With PBE, we obtain for MnGa2Se4 in I-42m, no. 121 a largest spin moment on one atom of 4.177 μB. Experimentally, MnGa2Se4 (I-4) has an ordered moment of 4.8 μB (for Mn, neutron powder diffraction at 4.2 and 3 K).